Simulation summary

TcO₃F (pertechnetyl fluoride) [P2₁, monoclinic] by r2SCAN+rVV10 => magnetic moment 0.00 μ_B/atom
Na₂Bi₃Te₆(011̄8) surface [R3̄m, rhombohedral] by r2SCAN => electron work function 4.26 eV
Hg₃Te₂Br₂ [I2₁3, cubic] by r2SCAN => magnetic moment 0.00 μ_B/atom
CoAuO₂ [P6₃/mmc, hexagonal] by r2SCAN+rVV10 => heat of formation -0.97 eV/atom
PbSi₂O₅ [Pmn2₁, orthorhombic] by r2SCAN => atomic volume 14.7 Å3/atom
10^19.95 cm⁻³ Ga-doped Si after growth at 850 °C in 10^−1.5 bar of hydrogen followed by an anneal at 650 °C by VASP (PBEsol with hybrid band edges) => log10 of the hole concentration in cm⁻³ 19.95, acceptor level measured from the valence-band edge 0.0431 eV, base-10 logarithm of the compensating charge per cubic centimeter 16.69, decimal logarithm of the solubility in atoms per cubic centimetre 19.35, thermodynamic supersaturation 0.276 eV
Cs₂Sn₂O₃ [Pmn2₁, orthorhombic] by r2SCAN+rVV10 => atomic volume 26.5 Å3/atom; vs measured: Cs2Sn2O3 (Pnma): volume = 26.63 Å³/atom (diffraction)
Si: silicon with 2 B and 1 Pt added, and 1 Si removed, in charge state −2, structure ac905d by our DFT code (PBEsol) => total energy change from the initial state 0.68 eV
Th21As4O36 [P-6], Y on Th's site by r2SCAN => width of the acceptor-related luminescence band at room temperature 0.51 eV, Huang-Rhys factor of the defect 32.9
ZnGa₂ZrN₄ [R3m, rhombohedral] by HSE06 => heat of formation -0.77 eV/atom
CsYCdTe₃ [Cmcm, orthorhombic] by HSE06 => calculated bandgap 2.24 eV
HS–Si–Si(O)(O)–CH₃ surface dimer under −0.5% strain by PBE => energy cost of strain and steric crowding 0.85 eV per dimer, ionisation energy 4.32 eV
BaW2S7 [C2], (001) surface by r2SCAN+rVV10 => surface energy 0.09 J/m2
TbRu2P2 [I4/mmm] by r2SCAN (remark: 4f moments left out) => magnetic moment 0.00 μ_B/atom
IrCu₄Ga [Cmmm, orthorhombic] by PBE => heat of formation -0.08 eV/atom
Ga₃InAs₃Sb with its cation plane in contact with +1% strained germanium by PBEsol => magnitude of the lattice strain in the barrier layer 2.50 %